TiAg6Al5 (Cmmm) (+0.5% biaxial strain in the (001) plane) was studied in EAM (force field), where its volume equals 17.0 Å³/atom.

In2GeS4 (I-4m2) (at 2 GPa) was studied in PBEsol, where its volume equals 20.3 Å³/atom.

Ti4W5 (P-3m1, trigonal) ((10-10)-plane biaxial strain: +1%) was studied in EAM (force field), where its volume equals 16.8 Å³/atom.

MnNb2Se6 (C2/m, monoclinic) was studied in r2SCAN+rVV10 (remark: not the ground state), where its magnetic moment equals 0.33 μB/atom.

Ag4Au (I4/m, tetragonal) was studied in HSE06 (remark: without LO-TO splitting), where its highest zone-center phonon equals 143 cm-1.

FeNiPd2 (P4/mmm, tetragonal) was studied in EAM (force field), where its shear modulus (Hill average) equals 50.50 GPa, its Young's modulus (Hill average) equals 137.7 GPa, its elastic constant C11 equals 210.7 GPa, its elastic constant C12 equals 141.7 GPa, its elastic constant C13 equals 153.8 GPa and its elastic constant C33 equals 193.4 GPa.

CaCo2O3 (Cmmm, orthorhombic) was studied in BEEF-vdW (remark: doubtful: it includes the strain energy of another functional's geometry), where its formation energy equals -1.46 eV/atom.

OSe2SiSr (P212121, orthorhombic) was studied in r2SCAN+rVV10, where its formation energy equals -2.05 eV/atom.

Na2S2Sr (P-3m1, trigonal) was studied in PBEsol, where its elastic constant C33 equals 59.90 GPa, its elastic constant C44 equals 27.36 GPa, its Poisson's ratio (Hill average) equals 0.250, its longitudinal speed of sound in a polycrystal equals 5.105 km/s, its transverse speed of sound in a polycrystal equals 2.948 km/s and its elastic Debye temperature equals 336.8 K.

Within HSE06, AlCr4CuSe8 (F-43m, cubic) (+2% axial strain in the [110] direction) is found to have a magnetic moment of 0.86 μB/atom.

demicheleite-(Cl) (BiClS) (Pnma, orthorhombic) was studied in LDA, where its volume equals 24.1 Å³/atom. Measurements on BiClS (Pnma) find a volume of 25.33 Å³/atom (diffraction).

PbAgTeF (P4/nmm) was studied in r2SCAN (remark: without LO-TO splitting), where its highest zone-center phonon equals 231 cm-1.

In4NPAs2 (P3m1) was studied in r2SCAN+D3(BJ), where its density of states within about 0.2 eV of the Fermi level equals 0.080 states/eV per atom.

Within PBEsol, AlBi4In4P (Imm2, orthorhombic) is found to have a formation energy of 0.03 eV/atom.

CV2 (Pbcn, orthorhombic) (+2% axial strain in the [100] direction) was studied in GFN1-xTB (tight binding), where its energy relative to the unstrained cell equals 3.071 meV/atom and its uniaxial stress, positive in tension equals 2.265 GPa.

NbW5 (C2/m, monoclinic) was studied in HSE12s, where its volume equals 16.0 Å³/atom.

Within MACE-MPA-0 (machine-learned potential), Pb3CaO4 (Cmmm) (remark: without LO-TO splitting) is found to have a highest zone-center phonon of 409 cm-1.

Cu2CaGeTe4 (I-42m) was studied in r2SCAN-L (remark: doubtful), where its hole mass (harmonic mean over directions) equals 0.562 m_e.

Within PBEsol+DMFT, CCrMnSc2Si2 (Cm, monoclinic) (Cm ordering, 100% unlike pairs) is found to have a largest lasting moment of a d shell in the paramagnet of 0.690 μB, a largest instantaneous moment of a d shell of 2.079 μB and a mass enhancement of the quasiparticles of 1.518.

Within PET-MAD-S 1.6 (machine-learned potential), AgBaPSr (F-43m, cubic) is found to have a lowest optical phonon at the zone centre (negative if imaginary) of 81.88 cm⁻¹.

Within optB88-vdW, cubic CTa (remark: without LO-TO splitting) is found to have a highest zone-center phonon of 534 cm-1.

Within r2SCANh, GeHF3 (P63) (at 8 GPa) is found to have a calculated band gap of 8.46 eV.

Ba4NiO8Ta (Cmmm, orthorhombic) was studied in SevenNet-0 (machine-learned potential) (remark: without LO-TO splitting), where its highest zone-center phonon equals 716 cm-1.

CGe5Si8 (R3m, rhombohedral) ((0001)-plane biaxial strain: -3%) was studied in PBEsol, where its density of states within about 0.4 eV of the Fermi level equals 0.112 states/eV per atom, its energy relative to the unstrained cell equals 22.13 meV/atom and its mean in-plane stress, positive in tension equals -6.103 GPa.

Br3In2Na (Immm, orthorhombic) was studied in LAK, where its volume equals 34.7 Å³/atom.

Within PBEsol, B2Ir (Pmmn, orthorhombic) is found to have a formation energy of -0.12 eV/atom.

Zn2SnAs3 (Cc) was studied in N12, where its density of states within about 0.4 eV of the Fermi level equals 0.415 states/eV per atom.

Within vdW-DF2, Hf2O8TaTi (C2/m, monoclinic) (remark: doubtful: it includes the strain energy of another functional's geometry) is found to have a formation energy of -3.59 eV/atom.

HfTa2NbC3 (R3m) was studied in r2SCAN, where its formation energy equals -0.73 eV/atom.

Within WC, AlInPSb (Pmmm, orthorhombic) (remark: doubtful: it includes the strain energy of another functional's geometry) is found to have a formation energy of 0.26 eV/atom.

BIn4PSb4 (R3m, rhombohedral) was studied in r2SCAN, where its density equals 5.357 g/cm³, its mean distance to the nearest neighbour equals 2.623 Å, its lattice constant a equals 4.424 Å, its lattice constant c equals 54.20 Å and its mean distance from the B site to its 4 nearest neighbours equals 2.514 Å.

Within r2SCAN+D3(BJ), C6H16O14 (P-1, triclinic) ((001)-plane biaxial strain: -1%) is found to have a hole mass (harmonic mean over directions) of 1.762 m_e and a mean in-plane stress, positive in tension of -0.757 GPa.